DFT results

When manganese hexafluorozirconate (R3̄) is calculated with r2SCAN+U, the calculated VBM–CBM gap is 4.74 eV.
When CsHgIn₂Sb₃ (P4₂/mmc) is calculated with r2SCAN+rVV10, the formation energy from the elements is -0.27 eV/atom.
We ran r2SCAN+rVV10 on lead fluoroiodide (R3̄m) and found that its average volume per atom is 28.8 Å³ per atom. As measured, PbIF (P4/nmm) has a volume of 26.33 Å³/atom (293 K, diffraction).
When double perovskite Ba₂InUO₆ is calculated with r2SCAN+U, the average volume per atom is 15.8 Å³ per atom.
When LuTa₂B₆ (P6/mmm) is calculated with r²SCAN, the B0 is 271 GPa.
When Zn2TaN3 (Cmc21) is calculated with r²SCAN, the ρ_calc is 7.78 g/cc, the energy above the lowest-energy combination of other phases is -107 meV/atom and the atomisation energy per atom is 4.90 eV/atom.
We ran r²SCAN on strontium disilicide (P3̄m1) (no spin) and found that its formation energy from the elements is -0.42 eV/atom. When SrSi2 (I41/amd) is measured, the formation enthalpy is -120.9 kJ/mol (298 K, Knudsen effusion mass spectrometry and weight loss).
We ran r²SCAN on FeZn3 (P63/mmc) and found that its largest site-resolved magnetic moment is 2.72 Bohr magnetons, its magnetization is 0.00 T, its magnitude of the spin polarisation of the Fermi-level density of states is 0.0 % and its energy advantage of parallel spin alignment over the best alternative arrangement is -23 meV per magnetic atom.
We ran r²SCAN on CuNiF₄ (P2₁/c) and found that its largest altermagnetic band splitting is 0.14 eV, its mean altermagnetic band splitting is 0.027 eV and its energy by which the lowest altermagnetic ordering is favored over its best non-AM competitor is 3.3 meV per magnetic atom.
When Tb₂Pd₇Au₇ (P222) is calculated with r²SCAN, the formation energy from the elements is -0.48 eV/atom.
We ran GGA-PBE on NaGd₃N₂F₄ (P3̄m1) and found that its ρ_calc is 6.79 g/cc, its energy above the lowest-energy combination of other phases is 158 meV/atom and its atomisation energy per atom is 5.38 eV/atom.
We ran r2SCAN+rVV10 on SiH5SBr (Cm) and found that its ρ_calc is 1.93 g/cc, its energy above the lowest-energy combination of other phases is 77 meV/atom and its atomisation energy per atom is 2.85 eV/atom.